DFT results

compound	symmetry	system	method	remark	result	measured
CaF2-type CoSi₂	-	-3% isotropic strain within the (001) plane	GFN1-xTB (tight binding)	-	V/N 14 Å3/atom	unstrained CoSi2 (Fm-3m): volume 12.87 Å³/atom (diffraction)
PtPdGeSi	Pmn2₁, #31	-	LDA	-	D(E) averaged from about 0.2 eV below to about 0.2 eV above EF 0.247 states/eV per atom	-
fluorite TiO₂	Fm-3m, #225	-	GW (G0W0@PBE)	-	calculated energy band gap 2.3 eV	TiO2 (TiO2(B)): band gap 3.0 eV (n-type)
HfW₂TiO₈	Pm, #6	-	PBEsol	-	formation energy from the elements -2.6 eV/atom	-
Heusler MnNi2Ge	Fm-3m	+3% uniaxial strain along [001]	optB88-vdW	-	net spin moment 0.9 μB/atom	-
Eu3FeC3	P63/m	-	PBE+U	-	formation energy from the elements 0.2 eV/atom	-
Zn₃Bi₂S₂Cl₈	C2/m, #12	-	HSE06@PBE	-	calculated lowest direct bandgap 3.846 eV	-
HfNbCN	R3m, #160	-1.5% uniaxial strain parallel to [0001]	PBEsol	-	V/N 11 Å3/atom	-
Bi2Os2O7	Fd-3m	+1.5% biaxial strain in the (001) plane, other dimensions held	r2SCAN	-	calculated energy band gap 0.0 eV	-
SnSb₂O₆	R3, #146	-	PBEsol	-	second-order elastic constant C33 137.9 GPa; second-order elastic constant C44 27.39 GPa; Poisson's ratio from the Hill-averaged bulk and shear moduli 0.312; longitudinal wave velocity of the polycrystalline aggregate 3.541 km/s; transverse elastic wave velocity in the polycrystal 1.850 km/s; elastic-constant Debye temperature TD 249.6 K	-
CdHgZn2S4	Cm	-	PBE	without LO-TO splitting	maximum zone-center phonon frequency (no LO-TO splitting) 309 cm^-1	-
HfTi2VO8	Pm	-	BLYP	-	net spin moment 0.1 μB/atom	-
Hf₂TiO₆	Immm, #71	P = 8 GPa	r2SCAN0	-	calculated energy band gap 4.4 eV	-
Cu₆PbSb	P4/mmm, #123	-	vdW-DF2	-	D(E) averaged from about 0.2 eV below to about 0.2 eV above EF 0.290 states/eV per atom	-
ordered Sn₀.₇₅Ge₀.₂₅Te	R3m, #160	-1.2% uniaxial strain parallel to [11-20]	PBEsol	doubtful: the gap is so narrow that the bands may be crossed or inverted	calculated lowest direct bandgap 0.074 eV	-
TaNbO₅	Pm, #6	+1% isotropic strain within the (001) plane	PBEsol	-	V/N 14 Å3/atom	-
SnSTe	P3m1, #156	-	vdW-DF-cx	-	V/N 26 Å3/atom	-
TiMoN₂	P-3m1, #164	P = 15 GPa	MACE-MPA-0 (machine-learned potential)	without LO-TO splitting	maximum zone-center phonon frequency (no LO-TO splitting) 595 cm^-1	-
ordered Ga₀.₆Al₀.₄Sb	R3m, #160	+1.5% isotropic strain within the (0001) plane	PBE	-	unit-cell edge length a 4.467 Å; c lattice constant 53.47 Å; D_calc 4.701 g/cm3; average nearest-neighbor distance 2.698 Å; shortest bond length from Al to its first coordination sphere 2.699 Å; longest Al bond length in the first coordination shell 2.721 Å	-
InAl₅Sb₆	P3m1, #156	-	PBE0	-	calculated lowest direct bandgap 2.210 eV	-
L12 Ni3Ge	Pm-3m	-	LDA	-	Fermi velocity averaged over the Fermi surface 1.655 10⁵ m/s	-
NiMn₂S₄	Fd-3m, #227	-	LDA	-	D(E) averaged from about 0.4 eV below to about 0.4 eV above EF 0.613 states/eV per atom; spin polarisation in the vicinity of the Fermi level -19.44 %; maximum atom-resolved spin moment 2.407 μ_B	-
ordered AlAs₀.₅Sb₀.₅	R3m, #160	-	PBEsol	-	V/N 26 Å3/atom	-
TiAsCl	P3m1	-	optB88-vdW	-	second-order elastic constant C13 10.68 GPa; second-order elastic constant C33 38.48 GPa; second-order elastic constant C44 8.95 GPa	-